Calculated properties

We ran PBEsol+DMFT on orthorhombic Mn6Al5Ge (Cmmm, No. 65) and found that its calculated band gap is 0.00 eV.
When cubic NpAl3 (Pm-3m, No. 221) (under uniaxial strain of +4.5% in the [110] direction, other dimensions fixed) is calculated with GGA-PBEsol (remark: not the ground state), the electronic density of states near the Fermi level (within about 0.2 eV) is 1.975 states/eV per atom, the ⟨v_F⟩ is 1.222 10⁵ m/s, the spin polarization around the Fermi energy is 72.09 %, the maximum spin magnetic moment on a single atom is 3.368 μ_B, the strain energy E_s is 18.95 meV atom⁻¹ and the uniaxial tensile stress (negative in compression) is 6.538 GPa. As measured, unstrained NpAl3 (AuCu3 type, Pm-3m) has an ordered moment of 1.2 μB (for Np, neutron diffraction or Mössbauer).
We ran GGA-PBEsol on trigonal TaNb2CN2 (P3m1, No. 156) and found that its electronic density of states near the Fermi level (within about 0.2 eV) is 0.403 states/eV per atom.
We ran LDA on trigonal AsS (P-3m1, No. 164) (remark: doubtful: it relaxed to a cell whose proportions differ from the given one's by over 8%) and found that its formation enthalpy is -0.20 eV/atom. Experiment gives AsS (α, realgar, P21/c) a formation enthalpy of -31.8 kJ/mol (298.15 K).
We ran PBEsol+DMFT on rutile VO2 (P42/mnm, No. 136) and found that its long-time d-shell moment in the paramagnet (maximum over sites) is 0.663 μ_B, its maximum instantaneous local moment of a d shell is 1.573 μ_B and its m*/m_band is 2.059.
When monoclinic Fe4Co4SiGe3 (Cc, No. 9) is calculated with HSE12s, the calculated band gap is 0.00 eV.
When tetragonal CaYSe2 (P4/mmm, No. 123) is calculated with r²SCAN, the electronic density of states near the Fermi level (within about 0.2 eV) is 0.310 states/eV per atom, the ⟨v_F⟩ is 7.697 10⁵ m/s, the G_VRH is 43.13 GPa, the VRH Young's modulus is 106.9 GPa, the energy relative to the R-3m phase is 3.95 meV atom⁻¹ and the Poisson's ratio (Hill) is 0.239.
When tetragonal LaNiBi2 (P4/nmm, No. 129) (same cell size and shape as LaNiSb2) is calculated with LDA, the calculated band gap is 0.00 eV.
We ran HSE06 on tetragonal PtAgIr6 (P4/mmm, No. 123) and found that its V/N is 14.5 Å^3/atom.
We ran r²SCAN on Tl2SeCl4Br2 (I4/mmm) (+1.5% biaxial strain in the (001) plane) and found that its directionally averaged hole effective mass (harmonic mean) is 2.174 m₀, its strain energy E_s is 0.838 meV atom⁻¹ and its mean in-plane normal stress in the tension-positive convention is 0.367 GPa.
When trigonal HfMoNb (P3m1, No. 156) is calculated with r²SCAN, the formation enthalpy is -0.03 eV/atom.
When monoclinic Fe2Pt3Pd7 (C2/m, No. 12) is calculated with HSE12s, the V/N is 14.7 Å^3/atom.
When trigonal Co2AlSn2 (P-3m1, No. 164) is calculated with BLYP, the V/N is 17.4 Å^3/atom.
When AgAlS2 (Pna21) is calculated with HSE12s, the calculated smallest direct gap is 3.485 eV. When AgAlS2 (I-42d) is measured, the band gap is 3.13 eV (single crystal, room-temperature gap).
When orthorhombic CaCrF5 (Immm, No. 71) is calculated with PBEsol+DMFT, the long-time d-shell moment in the paramagnet (maximum over sites) is 2.930 μ_B and the maximum instantaneous local moment of a d shell is 3.012 μ_B.
We ran GGA-PBEsol on tetragonal FeNi9Zn2 (P4/mmm, No. 123) ((001) in-plane biaxial strain of -2%) and found that its V/N is 10.6 Å^3/atom.
When hexagonal CuO (P63mc, No. 186) is calculated with r²SCAN, the spectral reflectance at 589 nm is 39.19 %, the real part of the complex refractive index at 589 nm is 1.103, the 589 nm extinction coefficient is 1.683, the real part of the complex refractive index at 193 nm is 1.542 and the 193 nm extinction coefficient is 0.450. Measurements on CuO (tenorite, C2/c) find a refractive index of 2.63 (at 589 nm).
When MnRh5Ag2 (I4/mmm) is calculated with GGA-PBEsol (remark: not the ground state), the formation enthalpy is 0.08 eV/atom.
When Os2BC (P-6m2) is calculated with EV93 (remark: doubtful: the average over energy may be far from the value at the Fermi level itself, and can even change the other way), the electronic density of states near the Fermi level (within about 0.4 eV) is 0.360 states/eV per atom.
When orthorhombic WSi2C3 (Cmc21, No. 36) is calculated with r²SCAN, the formation enthalpy is 0.13 eV/atom.
We ran HSE06 on HfZrCo2Au2Zn2 (P-4m2) and found that its electronic density of states near the Fermi level (within about 0.2 eV) is 0.183 states/eV per atom, its spin polarization around the Fermi energy is 56.76 % and its maximum spin magnetic moment on a single atom is 1.912 μ_B.
When triclinic Zn2In2GaGe (P1, No. 1) is calculated with r²SCAN, the a is 4.062 angstrom, the b-axis lattice constant is 5.277 angstrom, the unit-cell edge length c is 6.296 angstrom, the theoretical density is 6.992 g cm⁻³, the average nearest-neighbor distance is 2.679 angstrom and the shortest Ga–neighbor distance in the first coordination shell is 2.662 angstrom.
When Ba3As2Bi (P-62m) is calculated with HSE06, the calculated smallest direct gap is 1.025 eV.
We ran HSE06+D3 on triclinic C2H6N10S2 (P-1, No. 2) and found that its theoretical density is 1.819 g cm⁻³, its average nearest-neighbor distance is 1.249 angstrom, its a is 5.447 angstrom, its b-axis lattice constant is 5.819 angstrom, its unit-cell edge length c is 7.141 angstrom and its mean radius of the first coordination shell around the sulfur site is 1.699 angstrom.